Calculated properties

At the r²SCAN level, ferroelectric perovskite CdTiO3 in Pna2_1 shows an E_f of -2.53 eV/atom. Experiment gives CdTiO3 (hexagonal, R-3) a formation enthalpy of -1186.6 kJ/mol (298 K). According to r²SCANh, Zr6ON5 in C2/m has an E_f of -2.06 eV/atom. According to r²SCAN, Gd2Ti2O7 in Fd-3m has an E_f of -3.59 eV/atom. Experiment gives it a formation enthalpy of -3823 kJ/mol (high-temperature oxide melt solution calorimetry). At the r²SCAN level, La3Cr2N6 in I4/mmm shows an E_f of -1.20 eV/atom. At the r²SCAN level, Pd16SnSi15 in Cm shows an E_f of -0.49 eV/atom. According to r²SCAN, Pd8Ga2Te in Imma has an E_f of -0.46 eV/atom. According to PBEsol, L12 Ni3Ge in Pm-3m has an E_f of -0.34 eV/atom. Measurements on Ni3Ge (Pm-3m) find a formation enthalpy of -117 kJ/mol, or -0.303 eV/atom. At the r²SCAN level, MnCoP in Pnma shows an E_f of -0.64 eV/atom. At the r²SCAN level, Sc3AlC2 in P6_3/mmc (NM calculation) shows an E_f of -0.47 eV/atom. At the r²SCAN level, Ti24Ge8C17 in P-6m2 (NM calculation) shows an E_f of -0.89 eV/atom. At the r²SCAN level, CaIn2O4 in Pnma shows an E_f of -2.26 eV/atom. According to r²SCAN+rVV10, Ag3BiSe4 in I-42m has an E_f of -0.07 eV/atom.